First-principles data

Cu3TaTe2Se2 [Cmm2] was studied in DFT-HSE06, where its calculated energy gap equals 1.83 eV.
YRh4Ge6 [I-42m] was studied in DFT-r2SCAN, where its cell volume per atom equals 17.5 A^3/atom.
The (211) surface of FeB-type MnB [Pnma] was studied in DFT-r2SCAN, where its surface energy per unit area equals 2.68 J/m^2.
Within HSE06 with spin-orbit coupling, K2SnAs2Se6 [P-3] is found to have a ΔE_g (smallest vertical gap minus band gap, HSE06 with SOC) of 0.28 eV and a SOC-induced band gap narrowing (HSE06) of 0.01 eV.
the (001) CeNiGa6 surface [P4/mmm] was studied in DFT-r2SCAN, where its E_vac − E_F equals 3.35 eV.
Within DFT-HSE06, calcite-type GaBO3 [R-3c] is found to have a calculated energy gap of 6.24 eV.
Within DFT-r2SCAN, A15 V3Sb [Pm-3n] is found to have a cell volume per atom of 14.8 A^3/atom. Measurements on V3Sb (Pm-3n) find a volume of 15.07 Å³/atom (diffraction).
Within DFT-r2SCAN, GeAs2Te4 [R-3m] is found to have a total magnetic moment per atom of 0.00 μ_B/atom.
monoclinic Ni3(AsO4)2 was studied in r²SCAN+U, where its bulk modulus B_0 equals 135 GPa.
ThCu2Ge2 [I4/mmm] was studied in DFT-r2SCAN, where its density ρ equals 9.55 g/cm³, its E_compound − E_competing phases equals -48 meV per atom, its E_coh equals 4.81 eV/atom and its D(E_F) equals 0.31 per eV per atom.
The (001) surface of Tl3S2 [Pm] was studied in r²SCAN+rVV10, where its surface energy per unit area equals 0.32 J/m^2.
Within DFT-HSE06, Co2Mn3O8 [Pmn2_1] is found to have a calculated minimum direct energy gap of 2.61 eV, a density ρ of 5.22 g/cm³ and an E_compound − E_competing phases of -19 meV per atom. In the lab, it shows a density of 5.13 g/cm³ (orthorhombic).
Within r²SCAN+rVV10, Ti5In2Sb [I4/mcm] is found to have a total magnetic moment per atom of 0.00 μ_B/atom.
the (210) Tl4SeI2 surface [Pbam] was studied in r²SCAN+rVV10, where its surface energy per unit area equals 0.26 J/m^2.
BaZrTe3 [Pnma] was studied in diffusion Monte Carlo on cohesion (with LDA's fixed nodes, against r²SCAN+rVV10), where its ΔE_coh (DMC − DFT) equals -0.06 eV/atom.
Within DFT-r2SCAN, V2RhC [P6_3/mmc] is found to have a total magnetic moment per atom of 0.00 μ_B/atom.
NiP2O6 [C2/c] was studied in r²SCAN+U, where its bulk modulus B_0 equals 77 GPa.
NaPd3H2 [P4/mmm] was studied in DFT-r2SCAN, where its calculated energy gap equals 0.00 eV.
Within r²SCAN+U, InV3O9 [C2/c] is found to have a shear modulus μ of 21 GPa and a tensile modulus of 52 GPa.
Within DFT-r2SCAN, the (321) CrIn4 surface [Im-3m] is found to have an E_vac − E_F of 4.06 eV.
Ca3Mn3N5 [P-1] was studied in DFT-r2SCAN, where its shear modulus μ equals 48 GPa and its tensile modulus equals 124 GPa.
Within PBEsol+DMFT at 600 K with a fixed double counting, paramagnetic, TiCoRuAl [F-43m] is found to have a DMFT spectral gap in the paramagnetic state of 0.0 eV, a DMFT local moment μ_loc (instantaneous) of 1.544 μ_B and a long-lived local magnetic moment (DMFT) of 0.03 μ_B.
Within DFT-r2SCAN, beta-Sr2SiO4 [P2_1/c] is found to have a shear modulus μ of 50 GPa and a tensile modulus of 127 GPa.
LiCuIn2Se4 [I-4] was studied in DFT-r2SCAN, where its density ρ equals 5.05 g/cm³, its E_compound − E_competing phases equals 4 meV per atom and its E_coh equals 3.35 eV/atom.
Ni2TaGa [Fm-3m] was studied in DFT-r2SCAN, where its −ΔE_rxn for N2 uptake equals 4.37 eV per molecule and its relative mass taken up as N2 in the first step equals 2.9 %.
Ba4Nd2Cu6O13 [Pmmm] was studied in DFT-r2SCAN, where its density ρ equals 6.62 g/cm³, its E_compound − E_competing phases equals 1 meV per atom and its D(E_F) equals 0.27 per eV per atom.
Within the RPA on the bulk modulus (on r²SCAN's orbitals), Ca2InN [Cmcm] is found to have a bulk modulus in the random-phase approximation of 47 GPa.
Tl2BaTe2 [R-3m] was studied in DFT-r2SCAN, where its shear modulus μ equals 12 GPa and its tensile modulus equals 30 GPa.
the (11-20) ordered ZnTe0.25Se0.75 surface [R3m] was studied in DFT-r2SCAN, where its VBM depth below vacuum equals 5.67 eV.
CaBeP [P6_3/mmc] was studied in DFT-r2SCAN, where its total magnetic moment per atom equals 0.00 μ_B/atom.
Fe4Ni3 [I4/mmm] was studied in DFT-r2SCAN, where its formation energy per atom equals -0.08 eV/atom.
the (111) LiSiB surface [F-43m] was studied in DFT-r2SCAN (remark: may be polar), where its surface energy per unit area equals 1.88 J/m^2.